| Crystal | Symmetry | System | Theory | Result | experiment |
|---|---|---|---|---|---|
| α-hafnium | - | - | HSE06 | bulk modulus 111 GPa | bulk modulus 109 GPa (300 K) |
| 1T-TiS2 | P-3m1 | - | PBEsol | formation energy -1.35 eV per atom | formation enthalpy -407.1 kJ/mol (A (low-temperature solid), 298 K) |
| CuMnO2 | C2/m | - | r²SCAN+U | formation energy -1.50 eV per atom | - |
| α-copper(I) azide | - | - | PBE | formation energy 0.58 eV per atom | formation enthalpy 66.7 kcal/mol (298 K) |
| CoP3 | Im-3 | - | BEEF-vdW | computed band gap 0.00 eV | band gap 0.43 eV (skutterudite, 298 K) |
| β-Pt<sub>3</sub>Nb | - | - | r2SCAN | lattice constant a 4.903 Å; lattice constant b 5.577 Å; lattice constant c 9.352 Å; cell angle β 100.65 degrees | b = 5.537 Å (on the paper's own axes) |
| alpha-germanium selenide | Pnma | structure from r2SCAN with the rVV10 vdW correction | G₀W₀@r²SCAN | computed band gap 1.54 eV | band gap 1.2 eV (optical) |
| cubic BaF2 | Fm-3m | - | r2SCAN | formation energy -4.15 eV per atom | formation enthalpy -1209 kJ/mol, or -4.177 eV/atom (fluorite) |
| tetragonal terbium phosphate | - | - | r²SCAN+D4 | highest phonon at Γ with LO-TO splitting 1189 cm⁻¹ | - |
| rock-salt europium(II) sulfide | - | - | LAK | formation energy -2.37 eV per atom | formation enthalpy -106.7 kcal/mol (298 K) |
| strontianite (SrCO3) | Pnma | - | revTPSS | bulk modulus 59 GPa | bulk modulus 64 GPa (Brillouin scattering) |
| AlCl₃ | No. 12 | - | BEEF-vdW | volume 24.1 Å³ per atom | volume 22.09 Å³/atom (diffraction) |
| B2 MgY | - | - | SCAN | elastic constant C33 59.8 GPa; elastic constant C44 44.2 GPa; elastic constant C66 44.2 GPa | C44 39 GPa |
| rock-salt lead selenide | - | - | PBE | isotropic shear modulus 27.3 GPa; isotropic Young's modulus 68.7 GPa; isotropic Poisson's ratio 0.256; elastic constant C11 116 GPa; elastic constant C12 12.5 GPa; elastic constant C13 12.5 GPa | shear modulus 25.3 GPa (rock salt, ultrasonic sound velocity), Young's modulus 64.8 GPa, Poisson's ratio 0.27 (polycrystal), C11 123.7 GPa (rock salt, 298 K), C12 19.3 GPa (300 K) |
| aluminate sodalite WAl<sub>6</sub>Ca<sub>4</sub>O<sub>16</sub> | I-43m | - | rVV10 | volume 15.5 Å³ per atom | volume 14.85 Å³/atom (diffraction) |
| tantalum(V) nitride (Ta<sub>3</sub>N<sub>5</sub>) | Cmcm | - | vdW-DF-cx | volume 12.8 Å³ per atom | volume 12.82 Å³/atom (diffraction) |